Computed values

Cd2SnSiP4 (space group I-4) by r2SCAN+rVV10 → formation energy -0.22 eV/atom
CaBiMg28Cr2O32 (space group Cm) by HSE → formation energy -2.56 eV/atom
ZrSnS3 (space group Pnma) by r2SCAN+rVV10 → volume 24.0 Å³/atom; vs expt.: volume 23.63 Å³/atom (295 K, diffraction)
CdAlBiTe (11-20) surface (space group R3m) by band alignment in G0W0 (on r2SCAN's bands) → ionisation energy by G0W0 5.41 eV, electron affinity by G0W0 4.62 eV, margin for making hydrogen at pH 7 by G0W0 -0.59 eV, margin for making oxygen at pH 7 by G0W0 0.15 eV, limiting margin for splitting neutral water by G0W0 at the most stable face -0.59 eV
Hf2AuN (space group P63/mmc) by r²SCAN → net magnetic moment 0.00 μB/atom
Pr15LuI16O80 (space group C2) by r²SCAN → volume 14.8 Å³/atom
dufrenoysite Pb2As2S5 by r2SCAN+rVV10 → net magnetic moment 0.00 μB/atom
HfNi12Ga3 (113) surface (space group P4/mmm) by r²SCAN → surface energy 2.12 J/m2
Y4CoCu3 (space group Pm) by r²SCAN → density 5.93 g/cm³, energy above competing phases 25 meV/atom, cohesive energy 4.30 eV/atom, states at Fermi level 0.69 per eV per atom
Mg2CdSe3 (space group Cc) by r²SCAN → electronic permittivity by r2SCAN 4.83
WMo (space group Cmmm), (110) surface by r²SCAN → surface energy 3.44 J/m2
ScTe3 (space group P21/m) by r2SCAN+rVV10 → energy of the cheapest swap of two unlike atoms 1.12 eV
Ca2Ga2O5 (space group Ima2) by r²SCAN → volume 12.1 Å³/atom
Hf2GeSb3 (space group P-4m2) by r2SCAN+rVV10 → elongation of the equilibrium shape 1, flatness of the equilibrium shape 1.06, share of the equilibrium shape on its main form of face 34 %, mean surface energy of the equilibrium shape 1.176 J/m², formation energy of a 5 nm particle -0.319 eV per atom, sphericity of the equilibrium shape 0.95
ScBr3 (space group P63/mmc) by HSE → theoretical band gap 3.23 eV; vs expt.: ScBr3 (R-3): optical gap 3.5 eV (p to d band edge, approximate, optical absorption)
LiAg7Cd4Si4Te8Se8 (space group P1) by r2SCAN+rVV10 → formation energy -0.35 eV/atom